crystal  space group  method  average volume per atom [Å^3/atom]  expt.
triclinic C14H18Cl2N6O6Pd  No. 2  r2SCAN+rVV10  10.1  volume = 10.84 Å³/atom (233 K, diffraction)
monoclinic BiPmRb2S4  No. 10  r2SCAN+rVV10  28.5  -
hilgardite-type Ba2B5O9Cl  -  r2SCAN  13.3  volume = 13.24 Å³/atom (293 K, diffraction)
RbRhNp2S4  Cmcm  r2SCAN  24.0  -
orthorhombic Pb3InY2  No. 65  r2SCAN  27.5  -
tetragonal ZrMgP  No. 129  r2SCAN  19.1  -
cubic AmLiFr2Br6  No. 225  r2SCAN+rVV10  34.4  -
monoclinic AuPd2Te4  No. 12  r2SCAN+rVV10  24.4  -
tetragonal FeV3  No. 123  r2SCAN  12.6  -
tetragonal Au4Pd2La  No. 139  r2SCAN  19.2  -
RbK2NaCl4  Cmcm  r2SCAN+rVV10  30.9  -
tetragonal thulium oxyiodide  No. 129  r2SCAN+rVV10  22.6  volume = 23.22 Å³/atom (diffraction)